DFT-PBEsol gives Ta₃Ru₂In₃ (P-62m) a volume of 17.8 Å³/atom. BEEF-vdW predicts that ZnAlPSe (R3m) has an energy of formation of -0.67 eV/atom. DFT-r2SCAN gives MoPt (Pmma) (-0.5% uniaxial strain along [001]) a density of states within about 0.2 eV of the Fermi level of 0.668 states/eV per atom, a mean Fermi velocity of 3.962 10⁵ m/s, an energy relative to the unstrained cell of 0.568 meV/atom and a uniaxial stress, positive in tension of -2.131 GPa. HSEsol gives ordered GaP₀.₂As₀.₈ (I-4m2) a calculated band gap of 1.51 eV. As measured, GaP0.2As0.8 (alloy, F-43m) has a band gap of 1.65 eV (300 K, direct, electroreflectance). B3LYP gives K₂CuBr (Cmcm) a volume of 38.2 Å³/atom. PET-MAD-S 1.6 (machine-learned potential) predicts that Sn₃Se₂Te (C2/c) has a volume of 29.2 Å³/atom. DFT-HSE06 gives SrMgZn₂Ga₂ (P-3m1) a calculated band gap of 0.00 eV. rVV10 predicts that GeIBr₂ (C2/m) (at 6 GPa) (remark: without LO-TO splitting) has a top optical phonon of 311 cm-1. DFT-HSE06 predicts that CsBeAs (C2/m) (remark: doubtful: it includes the strain energy of another functional's geometry) has an energy of formation of -0.51 eV/atom. DFT-PBEsol gives La₃Zn₂Al (P4/mmm) a bulk modulus of 52 GPa. r2SCAN+D3(BJ)+SOC predicts that BiSAt (P2₁/m) has an energy of formation of -0.30 eV/atom. rVV10 gives In2SeS (P2/m) a volume of 29.2 Å³/atom. DFT-HSE06 predicts that WIrTiAl (F-43m) has an energy of formation of -0.32 eV/atom. DFT-PBEsol gives LaCuAl (P-62m) a density of states within about 0.2 eV of the Fermi level of 0.574 states/eV per atom, a shear modulus (Hill average) of 33.08 GPa, a Young's modulus (Hill average) of 86.26 GPa, an elastic constant C11 of 100.0 GPa, an elastic constant C12 of 42.20 GPa and an elastic constant C13 of 68.57 GPa. LAK gives Zr3CuPd2Al3 (P-62m) a density of states within about 0.2 eV of the Fermi level of 0.450 states/eV per atom. DFT (LDA) predicts that GaS (R-3m) (-3% uniaxial strain along [11-20]) has a volume of 20.2 Å³/atom. Experiment gives unstrained GaS (P63/mmc) a volume of 21.57 Å³/atom (diffraction).